| Crystal | Space group | Case | Functional | Volume [Å³/atom] | measured |
|---|---|---|---|---|---|
| TiCoPtGa | I-4m2 | at 4 GPa | r2SCAN | 13 | - |
| Au2ZnSiS4 | Pmn21 | -1.2% biaxial strain in the (001) plane | PET-OMAD-S+D3(BJ) (machine-learned potential) | 19 | - |
| hexagonal AlCu₃Ni₂ | P6/mmm | - | PET-OMat-S (machine-learned potential) | 13 | - |
| orthorhombic C₂GeSn₃ | Imm2 | - | MACE-MPA-0 (machine-learned potential) | 20 | - |
| ScGa2N3 | Imm2 | - | r2SCAN | 12 | - |
| tetragonal O₄SnZn₂ | I-42m | - | r2SCAN | 14 | - |
| B19 IrMo | Pmma | -3% uniaxial strain parallel to [001] | r2SCAN+SOC | 15 | unstrained IrMo (Pmma): volume = 14.64 Å³/atom (diffraction) |
| Na2SiSeO6 | R3 | +2.25% biaxial strain in the (11-20) plane | r2SCAN | 11 | - |